Calculated properties

At the DFT-LDA level, the (010) facet of Ag$_{2}$S$_{5}$Sr$_{2}$Zr [C2/m] (d$_{slab}$ = 5.8 Å) shows an ionisation energy of 4.9 eV.
At the HSE06 hybrid DFT level, the (010) surface of CaO2 [Pna21] (5.4 Å film) shows an ionisation energy of 4.0 eV.
At the BEEF-vdW level, the (110) facet of ordered AlP$_{0.5}$Sb$_{0.5}$ [I$\bar{4}$2d] (d$_{slab}$ = 10.3 Å) shows an ionisation energy of 5.5 eV.
According to DFT (PBEsol), the (010) facet of Br$_{2}$Cl$_{4}$Cs$_{2}$Hf [C2/m] (d$_{slab}$ = 14.7 Å) has an ionisation energy of 6.6 eV.
According to HISS, an isolated sheet of MoSSe [R3m] (thickness 1 layer) (remark: doubtful) has an ionisation energy of 6.6 eV.
At the HSE06 hybrid DFT level, the (11$\bar{2}$0) facet of H$_{3}$LiMg [R$\bar{3}$] (d$_{slab}$ = 9.9 Å) shows an ionisation energy of 6.0 eV.
When CaO3Sn (Pnma) is measured, the ionisation energy is 8.305 eV (film, 12 nm, in situ UPS). At the DFT (PBEsol) level, the (100) facet of orthorhombic CaO$_{3}$Sn (d$_{slab}$ = 8.5 Å) shows an ionisation energy of 6.3 eV.
At the DFT-LDA level, the (110) facet of Li$_{2}$O [P4$_{2}$/mnm] (d$_{slab}$ = 9.1 Å) shows an ionisation energy of 3.5 eV.
At the HISS+SOC level, a Br$_{Cl}$ center in a sheet of ClSbSe (1-in-12 replacement) (remark: doubtful) shows an ionisation energy of 6.5 eV.
At the rMS-RPBEl level, the (010) surface of RbGaP [C2/m] (4.0 Å film) shows an ionisation energy of 1.9 eV.
According to AM05, the (110) facet of CrH$_{6}$K$_{2}$Na [Fm$\bar{3}$m] (d$_{slab}$ = 11.4 Å) has an ionisation energy of 3.9 eV.
According to r2SCAN meta-GGA, the (100) facet of ordered Ga$_{0.2}$Al$_{0.8}$As$_{0.8}$Sb$_{0.2}$ [I$\bar{4}$m2] (d$_{slab}$ = 6.1 Å) has an ionisation energy of 5.1 eV.
According to DFT-LDA, the (001) facet of CdNa$_{2}$Se$_{4}$Si [I$\bar{4}$2m] (d$_{slab}$ = 9.9 Å) has an ionisation energy of 5.7 eV.
At the r2SCAN meta-GGA level, a sheet of WMoSSe3 [Pm] (2 layers) (remark: doubtful) shows an ionisation energy of 5.6 eV.
At the optB86b-vdW level, the (100) facet of AuGaSe$_{2}$ [Pna2$_{1}$] (d$_{slab}$ = 10.1 Å) shows an ionisation energy of 5.5 eV.
At the rev-vdW-DF2 level, the (110) surface of SrHN [I4mm] (15.9 Å film) shows an ionisation energy of 2.6 eV.
At the r2SCAN meta-GGA level, the (11$\bar{2}$0) facet of ordered Mg$_{0.25}$Hg$_{0.75}$S$_{0.75}$Se$_{0.25}$ [R3m] (d$_{slab}$ = 8.3 Å) shows an ionisation energy of 5.9 eV.
According to HSE06 hybrid DFT, the (001) facet of ferberite (FeO$_{4}$W) [P2/c] (d$_{slab}$ = 4.9 Å) has an ionisation energy of 6.5 eV.
According to r²SCAN+rVV10, an isolated sheet of Br$_{2}$ClCr [C2/m] (2 ML) has an ionisation energy of 7.0 eV.
According to HSE06 hybrid DFT, the (010) facet of Ga$_{2}$InP$_{2}$Sb [Imm2] (d$_{slab}$ = 10.3 Å) has an ionisation energy of 4.7 eV.
According to DFT-LDA, the (100) facet of Al$_{2}$BaS$_{4}$ [I422] (d$_{slab}$ = 11.5 Å) has an ionisation energy of 6.3 eV.
According to HSE06 hybrid DFT, the (100) facet of BiCaClS$_{2}$ [C2/m] (d$_{slab}$ = 6.6 Å) has an ionisation energy of 6.0 eV.
At the TASK level, the (11-20) surface of MgPb4S2Se3 [R3m] (8.3 Å film) (remark: doubtful: the cells may differ in a second way, such as a distortion that only some of them made, so their differences needn't come from the stated change) shows an ionisation energy of 4.9 eV.
At the DFT (PBEsol) level, the (101) facet of FHSr [P4/nmm] (d$_{slab}$ = 13.3 Å) shows an ionisation energy of 4.6 eV.
According to DFT (PBEsol), the (11-20) surface of Rb2LiAlF6 [P-3m1] (8.8 Å film) has an ionisation energy of 7.3 eV.
According to r²SCAN+SOC, the (001) facet of PbS$_{2}$ [Pa$\bar{3}$] (d$_{slab}$ = 10.3 Å) has an ionisation energy of 4.4 eV.
At the r²SCAN+rVV10 level, the (100) surface of PbO [P212121] (7.9 Å film) shows an ionisation energy of 4.5 eV.
According to r²SCAN+D3(BJ)-ATM, a Se$_{S}$ center (next to 2 Te and 1 Zr) in a sheet of S$_{4}$TeZr (1-in-48 replacement) (remark: doubtful: the cells may differ in a second way, such as a distortion that only some of them made, so their differences needn't come from the stated change) has an ionisation energy of 6.3 eV.
At the r²SCAN+SOC level, the (001) surface of SrAg2GeS4 [I222] (3.8 Å film) shows an ionisation energy of 5.8 eV.
According to HSE06 hybrid DFT, the (110) facet of Cl$_{6}$KV [F$\bar{4}$3m] (d$_{slab}$ = 10.2 Å) has an ionisation energy of 8.1 eV.
According to HSE06 hybrid DFT, S substituting for O in a sheet of NiO2 (1 in 24) (remark: doubtful) has an ionisation energy of 9.1 eV.
According to HSEsol, the (110) facet of Ba$_{2}$Bi$_{2}$Mg [Cmc2$_{1}$] (d$_{slab}$ = 19.2 Å) has an ionisation energy of 3.1 eV.